First-principles data

| Compound | Space group | System | Method | Computed band gap [eV] | experiment |
|---|---|---|---|---|---|
| AgZn$_2$AlSe$_4$ | I$\bar{4}$2m | - | LDA | 0.89 | - |
| Cs$_2$Mg$_2$CuAgSe$_4$ | C2/m | - | DD-RSH-CAM | 4.21 | - |
| Zn2AlBiO6 | R3 | - | rSCAN | 1.38 | - |
| ZrTi$_2$SSe$_5$ | P3m1 | on the lattice of ZrSn2SSe5 | MS-PBEl | 0.35 | - |
| In$_2$GaAsPSb | Cm | - | mBJ | 0.52 | - |
| Sr$_2$AsI | R$\bar{3}$m | -1.5% uniaxial strain along [1-100] | evGW0@r²SCAN | 2.58 | - |
| ordered Hg$_{0.25}$Zn$_{0.75}$Te | R3m | - | TASK | 1.30 | - |
| Tl3SeCl | C2/m | on the lattice of Tl3SCl | HSE06 | 0.44 | - |
| Ca$_3$Al$_2$As$_4$ | C2/c | +2.4% biaxial strain in the (010) plane, other dimensions held | SCAN+rVV10 | 1.47 | - |
| VAu$_4$ | C2/m | - | HSEsol | 0.00 | - |
| Ga$_3$PSb$_2$ | Pmm2 | - | mBJ | 0.68 | - |
| LuCoF6 | R-3 | - | PBEsol | 0.00 | - |
| InGaSe$_2$I$_2$ | Cm | +0.75% biaxial strain in the (010) plane | r²SCAN | 1.49 | - |
| Mo$_3$Ru$_2$Cu | P4/mmm | - | HSE06 | 0.00 | - |
| WSe$_3$ | Im$\bar{3}$ | -3% biaxial strain in the (001) plane | PBEsol | 0.00 | - |
| CuBiW$_2$O$_8$ | P1 | +0.5% biaxial strain in the (001) plane | PBEsol | 1.24 | unstrained CuBiW2O8 (P1): band gap = 1.97 eV (powder, band-edge photoluminescence) |
| LiCu$_2$Si | Fm$\bar{3}$m | at 10 GPa | LDA | 0.00 | - |
| SrCuP | F$\bar{4}$3m | - | evGW0@r²SCAN | 0.66 | - |
| BaScSb | P4/nmm | - | HSE06 | 0.00 | - |
| Ca$_2$La$_4$Mn$_2$ON | I4/mmm | - | LDA | 0.00 | - |
| Mg$_4$RhCu | I422 | +4.5% shear strain between [110] and [001] | HSE06 | 0.00 | - |
| Y$_3$TiB$_8$ | P6/mmm | - | PBEsol | 0.00 | - |
| HfCuGa | P$\bar{6}$m2 | - | HSE06 | 0.00 | - |
| D019 Ti$_3$Sn | P6$_3$/mmc | - | HSE06 | 0.00 | - |